Computed values

formula & symmetry & case & theory & remark & result & measured \\
\hline
AlCl₃ & - & neutral Al antisite on the Cl site in a sheet, 32-atom simulation cell, Al-rich chemical potentials & DFT (PBEsol) & - & ΔE_f 3.3 eV & - \\
WNb & Cmmm & - & WC & - & density of states within about 0.2 eV of the Fermi energy 0.585 states/eV per atom; average Fermi velocity 7.944 10⁵ m/s & - \\
BeAgGaS₃ & P1̄ & - & DFT (PBE) & - & electron band mass 0.24 m_e & - \\
PbSnO2 & P4mm & sheet, 2 layers & rev-vdW-DF2 & - & cleavage energy E_cl 0.6 J m-2 & - \\
Hf3Sn3N8 & R-3m & In substituting for Sn (6-fold site), 1 in 6 & PET-OMat-S (machine-learned potential) & - & substitutional energy 1.0 eV & - \\
Mo2SeS3 & - & sheet & RPBE & - & harmonic mean of the directional hole effective masses 0.600 m_e & - \\
ZrMo2O8 & P-3m1 & sheet, 2 layers & PBE0@PBE & - & VBM depth below vacuum 10.4 eV & - \\
KRbAgAlF6 & F-43m & - & PET-MAD-S 1.6 (machine-learned potential) & - & elastic Debye temperature θ_D 292.1 K & - \\
Sb4Sn7Ge & P2 & - & DFT (PBEsol) & - & density of states within about 0.4 eV of the Fermi energy 0.480 states/eV per atom & - \\
wurtzite cadmium telluride & - & - & PET-OMat-S (machine-learned potential) & - & volume per atom 36 A^3/atom & CdTe (F-43m): volume = 34.01 Å³/atom (diffraction) \\
hcp Co & P63/mmc & (0001) surface, 17.8 Å film & DFT (PBE) & - & E_vac − E_F 5.0 eV & work function = 5.2 eV (single crystal, (0001) face, angle-resolved photoemission) \\
HfZr₂N₃ & P3̄m1 & F atom occupying a N lattice site (F(N)) (next to 3 Hf and 3 Zr), substitution level 1/12 & DFT (PBE) & - & density of states within about 0.4 eV of the Fermi energy 0.332 states/eV per atom & - \\
ScInAl2O6 & R3 & - & DFT (PBEsol) & - & G_VRH 97.07 GPa; Young's modulus E in the Hill approximation 251.4 GPa; elastic stiffness c11 357.5 GPa; elastic stiffness c12 159.1 GPa; elastic stiffness c13 120.0 GPa; elastic stiffness c33 330.1 GPa & - \\
In2Al3P4As & R3m & Mg substituting for In (next to 4 P), 1 in 8 & DFT (PBE) & doubtful: it includes the strain energy of another functional's geometry & substitutional energy 0.2 eV & - \\
AlBN₂ & - & (112̄0)-oriented film, film thickness ~7 Å, plane indexed on the ordered lattice & DFT (PBEsol) & - & a-axis length 4.675 Å; unit-cell edge length b 4.942 Å; mean nearest-neighbour distance 1.592 Å; thickness between the outermost atoms 5.984 Å & - \\
MgGeTi₂O₆ & R3 & - & WC & - & electron band mass 2.38 m_e & - \\
(110) zincblende boron phosphide surface & - & film 8.0 angstroms in thickness & DFT (PBEsol) & - & calculated minimum direct band gap 1.092 eV & BP (F-43m): smallest direct gap = 4.25 eV (film, photo- and electroreflectance) \\
CsAuICl₂ & Fmmm & - & DFT (PBEsol) & - & maximum phonon frequency at Γ (simulation cell) 326.6 cm^-1 & - \\
FeB-type TiSi & Pnma & (100) surface, 9.8 Å film & DFT (PBE) & - & E_vac − E_F 3.0 eV & - \\
ordered SbTe₀.₅Se₀.₅ & P3m1 & P atom occupying a Te lattice site (P(Te)) (site 2 of 3), substitution level 1/9 & MACE-MPA-0+D3(BJ) (machine-learned potential) & - & substitutional energy 0.7 eV & - \\
ordered SrHf₀.₅Ti₀.₅O₃ & I4/m & - & DFT (PBE) & - & electron band mass 0.77 m_e & - \\
ScBiSb₂Se₆ & - & 2D sheet & hybrid DFT (HSE06) & - & calculated maximum bandgap in the neighbourhood of the Fermi energy 1.401 eV; calculated energy separation between the highest filled and lowest empty states 1.401 eV & - \\
ordered Ge₀.₁Si₀.₉ & Cm & Co atom occupying a Si lattice site (Co(Si)) (site 8 of 9), substitution level 1/27 & DFT (r2SCAN) & - & calculated energy separation between the highest filled and lowest empty states 0.000 eV & - \\
Al3As2Sb & I-4m2 & neutral Al vacancy (next to 4 As), 54-atom cell & hybrid DFT (HSE06) & doubtful & calculated maximum bandgap in the neighbourhood of the Fermi energy 0.979 eV; net μ_spin per cell 3 Bohr magnetons; highest spin magnetic moment among all atomic sites 0.269 Bohr magnetons & - \\
(112̄0) Sn₂PbSeTe₂ surface & P3m1 & film 6.6 angstroms in thickness & DFT (PBE) & - & VBM depth below vacuum 4.2 eV & - \\
InAl₂P₂As & Imm2 & neutral As on the In site (As(In)), 30-atom simulation cell & DFT (PBEsol) & - & mean radial displacement of the defect's first coordination shell (positive outward) -0.008 Å; largest host-atom relaxation distance 0.074 Å & - \\
Co2GaAl & P4/mmm & - & DFT (PBEsol) & - & density of states within about 0.2 eV of the Fermi energy 0.520 states/eV per atom; average Fermi velocity 2.596 10⁵ m/s & - \\
rock-salt PbTe & Fm-3m & - & DFT-LDA & - & volume per atom 32 A^3/atom & volume = 33.61 Å³/atom (298 K, diffraction) \\
MgZnO2 & C2/m & Ag substituting for Zn (site 2 of 2), 1 in 9 & DFT (PBEsol) & - & a-axis length 9.971 Å; unit-cell edge length b 2.996 Å; c lattice constant 8.657 Å; average bond length at the dopant site (6 nearest neighbors) 2.258 Å; change in cell volume per atom 1.764 % & - \\
(100) BaZn₂P₂ surface & I4/mmm & film 4.0 angstroms in thickness & AM05 & - & CBM depth below vacuum 2.1 eV & - \\
ordered Sc₀.₅In₀.₅N & - & (112̄0)-oriented film, thickness ~7 Å, Ga replacing the outermost Sc atoms & DFT (PBE) & - & VBM depth below vacuum 5.6 eV & - \\
PtCuAl4 & I422 & (100) surface, 6.1 Å film & MS2 & - & density of states within about 0.2 eV of the Fermi energy 0.442 states/eV per atom & - \\